Computed values

When C7H4BrNO (space group P21) (at 1 GPa) is calculated with GW (G0W0@PBEsol), the calculated direct gap Eg,dir is 4.847 eV.

When C2HgN2Se2 (space group P21/c) (uniaxially strained by -3% along [010], zero transverse strain) is calculated with HSE06+D3, the calculated direct gap Eg,dir is 3.358 eV, the strain energy is 1.300 meV/atom and the σ_uniaxial (tensile > 0) is -0.465 GPa.

We ran DD-RSH-CAM on K4HClBr2 (space group P2/m) and found that its calculated direct gap Eg,dir is 6.962 eV.

We ran r2SCAN+D3(BJ)-ATM on C6H8FNTe2 (space group P41) and found that its calculated direct gap Eg,dir is 1.847 eV.

When ordered WSe1.5Te0.5 (space group P3m1) is calculated with rev-vdW-DF2, the calculated direct gap Eg,dir is 1.132 eV.

When krypton (space group Im-3m) is calculated with HSE06+D3, the calculated direct gap Eg,dir is 8.641 eV and the total energy with respect to the face-centered cubic phase is 3.49 meV/atom. Experiment gives Kr (solid, Fm-3m) a band gap of 11.6 eV (single crystal).

We ran DFT-HSE06 on YAgO2 (space group P63/mmc) and found that its calculated direct gap Eg,dir is 4.364 eV, its polycrystalline shear modulus in the Voigt-Reuss-Hill approximation is 33.33 GPa, its E_VRH is 91.03 GPa, its second-order elastic constant C11 is 181.3 GPa, its second-order elastic constant C12 is 60.06 GPa and its second-order elastic constant C13 is 72.67 GPa.

When Ti2RuNiBi2 (space group I-42d) (+0.8% (001) biaxial strain) is calculated with PBE0-1/3, the calculated direct gap Eg,dir is 1.780 eV.

When Bi2SbS2 (space group C2/m) (+1.5% (001) biaxial strain) is calculated with DFT-HSE06, the calculated direct gap Eg,dir is 0.908 eV, the strain energy is 1.633 meV/atom and the average in-plane stress (tensile positive) is 0.737 GPa.

We ran HISS on C23H6F10O2S2 (space group P-1) (at 2 gigapascals) and found that its calculated direct gap Eg,dir is 1.824 eV.

When platinum disulphide (space group R-3m) (at 8 gigapascals) is calculated with evGW0@PBEsol, the calculated direct gap Eg,dir is 1.620 eV.

We ran r2SCAN0 on Hf2SnSSe5 (space group P3m1) (+1% (0001) biaxial strain) and found that its calculated direct gap Eg,dir is 2.781 eV.

When AlSeF (space group P-1) is calculated with rev-vdW-DF2, the calculated direct gap Eg,dir is 2.885 eV.

We ran HSE06@PBE on ordered GaTe0.375Se0.625 (space group P3m1) (+1.5% (0001) biaxial strain) and found that its calculated direct gap Eg,dir is 0.739 eV.

When Ga5Al3Se5S3 (space group P3m1) (+1.5% uniaxial strain along [1-100], other dimensions held) is calculated with r2SCAN+D3(BJ), the calculated direct gap Eg,dir is 1.669 eV.

We ran r2SCAN+rVV10 on TlSnSbBr6 (space group P312) and found that its calculated direct gap Eg,dir is 2.381 eV.

We ran GW (G0W0@PBEsol) on ZnCdHg4Se2Te4 (space group C2) and found that its calculated direct gap Eg,dir is 1.897 eV.

When ordered Mg0.75Hg0.25S (space group Pmm2) is calculated with DFT-HSE06, the calculated direct gap Eg,dir is 2.896 eV.

We ran DFT-HSE06 on Sr2ScAuO6 (space group Fm-3m) (at 3 gigapascals) and found that its calculated direct gap Eg,dir is 3.395 eV.

When C6H4N2Se (space group P21/c) is calculated with GW (G0W0@r2SCAN), the calculated direct gap Eg,dir is 5.708 eV.

When elemental nitrogen (space group Immm) (at 6 gigapascals) is calculated with DFT (LDA), the calculated direct gap Eg,dir is 6.662 eV. In the lab, N2 (Pa-3) shows an optical gap of 8.5 eV (film, 6 K, VUV absorption).

We ran DFT-HSE06 on Al3Cu3SeS5 (space group P31m) and found that its calculated direct gap Eg,dir is 2.398 eV and its harmonic mean of the directional hole effective masses is 0.968 m0.

We ran DD-r2SCANH on BaP2O4H4 (space group Ccce) (uniaxial [001] strain of -1%) and found that its calculated direct gap Eg,dir is 8.570 eV.

When ordered Mg0.25Hg0.5Zn0.25Te (space group P-4m2) (uniaxial [001] strain of -1%) is calculated with DFT-HSE06, the calculated direct gap Eg,dir is 1.146 eV, the harmonic mean of the directional hole effective masses is 0.192 m0, the strain energy is 0.291 meV/atom and the σ_uniaxial (tensile > 0) is -0.277 GPa.

We ran MS-PBEl on Cs2LiYI6 (space group Fm-3m) (-1% uniaxial strain along [110]) and found that its calculated direct gap Eg,dir is 3.518 eV.

When C16Cl8N2 (space group P-1) is calculated with DD-RSH-CAM, the calculated direct gap Eg,dir is 2.841 eV.

When C2H12Ga2N2 (space group P21/c) (at 1.5 gigapascals) is calculated with HSE06+D3, the calculated direct gap Eg,dir is 6.002 eV.

When C8H6S2 (space group P21/c) is calculated with r2SCAN+D3(BJ), the calculated direct gap Eg,dir is 2.802 eV.

When Ruddlesden-Popper Ba4Zr3S10 (space group I4/mmm) (uniaxial [110] strain of -3%) is calculated with DFT-HSE06, the calculated direct gap Eg,dir is 1.390 eV, the strain energy is 6.764 meV/atom and the σ_uniaxial (tensile > 0) is -2.768 GPa.

When CN2OSe2 (space group P212121) is calculated with DFT (LDA), the calculated direct gap Eg,dir is 1.439 eV.

When C4H6O2S2 (space group P-1) is calculated with DFT (LDA), the calculated direct gap Eg,dir is 2.347 eV.

When ordered Mg0.25Cd0.25Zn0.5Se (space group I-42m) is calculated with M05-2X, the calculated direct gap Eg,dir is 4.739 eV.